First-principles data

Crystal, Space group, Case, Method, Remark, Result, experiment
ScAgSe2, P3m1, -, PET-OMat-S (machine-learned potential), without LO-TO splitting, highest phonon wavenumber at q = 0 (without LO–TO splitting) 252 cm⁻¹, -
Hf2SSeTe2, P3m1, -, HSE06, doubtful: it includes the strain energy of another functional's geometry, formation energy -1.30 eV/atom, -
HNSr, I4mm, -, WC, without LO-TO splitting, highest phonon wavenumber at q = 0 (without LO–TO splitting) 3188 cm⁻¹, -
BiGaO2S, P4mm, -, PBEsol, -, static relative permittivity 26.9, -
chalcopyrite ZnSiP2, I-42d, +1.6% uniaxial strain along [100], HLE17, -, calculated band gap 2.24 eV, "ZnSiP2 (chalcopyrite, I-42d): band gap = 2.1 eV (earlier experiments on single crystals)"
Na2O4PTl, I-42m, -, HSE06, -, formation energy -2.05 eV/atom, -
CoLaSi, P4/nmm, -, PBEsol+DMFT, -, maximum dynamically screened moment of a d shell in the paramagnetic state 0.335 μB; largest instantaneous d-electron local moment 1.423 μB; QP mass enhancement 1.619, -
Al2InN4Sc, R-3m, -2.4% equibiaxial strain in (0001), B3LYP, -, calculated lowest direct bandgap 3.835 eV, -
Al3Au5CoZr3, Imm2, -, EAM (force field), doubtful: it relaxed to a cell whose proportions differ from the given one's by over 8%, G_Hill 12.67 GPa; VRH Young's modulus 36.43 GPa; Poisson's ratio (Hill) 0.438; longitudinal acoustic velocity (polycrystalline average) 3.329 km s⁻¹; transverse elastic wave velocity in the polycrystal 1.105 km s⁻¹; Debye temperature from elastic wave velocities 141.2 K, -
Al3Ga2PSb4, R3m, -, PBEsol, -, mean atomic volume 27.1 A^3/atom, -
HfPdZn2, P4/mmm, -, PBEsol, -, (ρλ)_c 21.15 10⁻¹⁶ Ω m², -
Be2STe, P2/m, -, mBEEF, doubtful: it includes the strain energy of another functional's geometry, formation energy -0.69 eV/atom, -
ZnSiN2, R-3m, -, PET-OMat-S (machine-learned potential), -, formation energy -0.37 eV/atom, -
NbPd4, I4/m, -, optB86b-vdW, doubtful: it includes the strain energy of another functional's geometry, formation energy -0.37 eV/atom, -
BaGeSiZn2, I4mm, -, r2SCAN, without LO-TO splitting, highest phonon wavenumber at q = 0 (without LO–TO splitting) 309 cm⁻¹, -
Pb3SnTe4, R-3m, -, PET-OMAD-S (machine-learned potential), -, bulk modulus B 40 GPa, -
Pb3Si2Sn3, P3m1, +0.5% equibiaxial strain in (0001), PBEsol, without LO-TO splitting, highest phonon wavenumber at q = 0 (without LO–TO splitting) 399 cm⁻¹, -
Cd2Hg2Se5Zn, R3m, -, HISS, -, calculated lowest direct bandgap 0.931 eV, -
AuH4NS4W, I-4, -, LDA, -, hole conductivity effective mass (directional harmonic mean) 1.440 mₑ, -
In6P5Sb, P3m1, -, PET-OMat-S (machine-learned potential), -, C44 23.43 GPa; Poisson's ratio (Hill) 0.284; estimated Vickers hardness (empirical correlation) 3.966 GPa; longitudinal acoustic velocity (polycrystalline average) 4.271 km s⁻¹; transverse elastic wave velocity in the polycrystal 2.345 km s⁻¹; Debye temperature from elastic wave velocities 256.4 K, -
AlO3V, R-3, -, AM05, -, net magnetic moment μ 0.40 μ_B/atom, -
ZrTi4C5, I4/m, -, r2SCAN, -, bulk resistivity at room temperature 16.6 uOhm cm, -
Ga3BNSb3, Amm2, -, PBEsol, -, minimum optical phonon frequency ω_min at the Γ point (imaginary modes negative) 49.26 cm⁻¹, -
GeTi, P63/mmc, -, HSE06, -, minimum optical phonon frequency ω_min at the Γ point (imaginary modes negative) 162.6 cm⁻¹, -